Calculated properties

According to r²SCAN+D3(BJ), orthorhombic NbTiReWS8 (Pmm2) has a density of 5.787 g/cm³, a mean distance to the nearest neighbour of 2.411 Å, a lattice constant a of 3.272 Å, a lattice constant b of 12.01 Å, a lattice constant c of 5.603 Å and a mean distance from the Ti site to its 6 nearest neighbours of 2.423 Å.
According to PET-OMat-S (machine-learned potential), tetragonal ordered Mg0.5Zn0.5O (P-4m2) (-1.5% biaxial strain in the (001) plane) has a volume of 12.2 Å³ per atom.
At the AM05 level, monoclinic ordered Hf0.5Ti0.5B (P21/m) (+1% biaxial strain in the (001) plane) shows a density of states within about 0.2 eV of the Fermi level of 0.518 states/eV per atom.
At the PBEsol level, rock-salt lanthanum phosphide (+3% biaxial strain in the (001) plane) shows an energy relative to the unstrained cell of 26.29 meV/atom and a mean in-plane stress, positive in tension of 4.961 GPa.
At the HSE06 level, tetragonal ordered Zr0.75Hf0.25O2 (I-42m) shows a computed band gap of 5.85 eV.
At the SCAN level, hexagonal Pd2CoNi (P-6m2) shows a density of states within about 0.2 eV of the Fermi level of 0.869 states/eV per atom, a mean Fermi velocity of 3.758 10⁵ m/s, a spin polarisation near the Fermi level of -71.02 % and a largest spin moment on one atom of 2.155 μB.
According to PET-MAD-S 1.6 (machine-learned potential), tetragonal Ca2ZnN2 (I4/mmm) (+2.4% biaxial strain in the (001) plane, other dimensions held) has an energy relative to the unstrained cell of 9.856 meV/atom and a mean in-plane stress, positive in tension of 3.866 GPa.
According to MACE-MPA-0 (machine-learned potential), Ni2Cu3 (R-3m) has a volume of 11.5 Å³ per atom.
At the PBEsol level, YCuTe2 (P3m1) (+2.4% biaxial strain in the (10-10) plane) shows a lowest optical phonon at the zone centre (negative if imaginary) of 65.37 cm⁻¹.
At the PBE level, tetragonal strontium hafnate (+1.5% biaxial strain in the (001) plane) shows a lattice constant a of 5.865 Å, a lattice constant c of 8.266 Å, a density of 7.336 g/cm³, a mean distance to the nearest neighbour of 2.204 Å, a shortest distance from O to its first shell of neighbours of 2.067 Å and a longest distance from O to its first shell of neighbours of 2.110 Å. Experimentally, unstrained SrHfO3 (orthorhombic perovskite, Pnma) has a density of 7.6 g/cm³.
At the PBEsol level, orthorhombic TiSi2O6 (C222) (at 12 GPa) (remark: doubtful) shows a mean electron effective mass of 3.66 electron masses.
At the Tersoff (force field) level, zinc-blende Si0.5Ge0.5 (+0.8% biaxial strain in the (001) plane) shows an energy relative to the unstrained cell of 1.284 meV/atom and a mean in-plane stress, positive in tension of 1.199 GPa.
According to PBE, Si2GeP4 (P21/m) has a volume of 22.5 Å³ per atom.
According to PBE, rhombohedral Fe3GaO6 (R3) (+1% biaxial strain in the (0001) plane) (remark: doubtful) has a computed band gap of 0.56 eV.
According to HSE06, tetragonal Pb3ZrTi2O9 (P4mm) has a computed band gap of 2.89 eV.
According to PBE, Pt3Ga2Sb2 (C2/m) has a density of states within about 0.2 eV of the Fermi level of 0.361 states/eV per atom.
According to PET-MAD-S 1.6+D3(BJ) (machine-learned potential), Mo4SSe7 (Pm) (+1.5% biaxial strain in the (001) plane) has an energy relative to the unstrained cell of 5.321 meV/atom and a mean in-plane stress, positive in tension of 2.682 GPa.
At the optB86b-vdW level, fcc nickel shows a volume of 10.6 Å³ per atom. In the lab, it shows a volume of 10.94 Å³/atom (293 K, diffraction).
At the LDA level, orthorhombic MnNi2Cu (Cmmm) (+1% uniaxial strain along [100]) shows a largest spin moment on one atom of 2.623 μB, an energy relative to the unstrained cell of 0.714 meV/atom and a uniaxial stress, positive in tension of 2.113 GPa.
At the LDA level, Cs3Sb (Fm-3m) (at 2 GPa) shows a volume of 38.5 Å³ per atom.
According to PET-OMAD-S (machine-learned potential), orthorhombic La2Sc3N5 (Immm) has a shear modulus (Hill average) of 83.19 GPa and a Young's modulus (Hill average) of 208.9 GPa.
According to PBE, trigonal Zr3TaAl2C2 (P3m1) (+0.75% uniaxial strain along [0001]) has a density of states within about 0.2 eV of the Fermi level of 0.360 states/eV per atom, an energy relative to the unstrained cell of 0.510 meV/atom and a uniaxial stress, positive in tension of 1.419 GPa.
According to vdW-DF, rhombohedral ordered Sn0.1Ge0.7Si0.2 (R3m) (+2.25% biaxial strain in the (0001) plane) (remark: doubtful) has a density of states within about 0.2 eV of the Fermi level of 0.032 states/eV per atom.
According to PBEsol, orthorhombic MnZn3SeTe3 (Amm2) (at 2 GPa) has a computed band gap of 0.36 eV.
According to PBEsol, tetragonal ZrLiPb2 (P4/nmm) (on the lattice of ZrCuPb2) has a mean distance to the nearest neighbour of 2.878 Å and a mean distance from the Li site to its 12 nearest neighbours of 2.947 Å.
According to PBEsol, tetragonal MnFeCo3Ni3 (P4mm) (+2% uniaxial strain along [110], other dimensions held) has a net magnetic moment of 1.40 μB per atom.
At the PBEsol level, trigonal Ga2AlN3 (P3m1) (at 3 GPa) shows a lattice constant a of 3.143 Å, a lattice constant c of 15.29 Å, a density of 5.293 g/cm³, a mean distance to the nearest neighbour of 1.911 Å, a shortest distance from Ga to its first shell of neighbours of 1.924 Å and a longest distance from Ga to its first shell of neighbours of 1.950 Å.
At the PBEsol level, tetragonal TeMoO6 (P4mm) (remark: without LO-TO splitting) shows a highest zone-center phonon frequency of 956 cm⁻¹.
At the MACE-MPA-0+D3(BJ) (machine-learned potential) level, CuPt-ordered GaP0.5As0.5 (R3m) (+1.5% uniaxial strain along [11-20], other dimensions held) (remark: without LO-TO splitting) shows a highest zone-center phonon frequency of 343 cm⁻¹.
At the MS2 level, CoNi3Al4 (R3) (remark: doubtful: it includes the strain energy of another functional's geometry) shows a formation energy of -0.54 eV per atom.
At the HSE06 level, Sc3Y2GaN6 (R3) (on the lattice of Sc3In2GaN6) shows a computed smallest direct gap of 4.182 eV.
According to LDA, beta-titanium tribromide has a volume of 24.4 Å³ per atom. In the lab, TiBr3 (R-3) shows a volume of 28.21 Å³/atom (diffraction).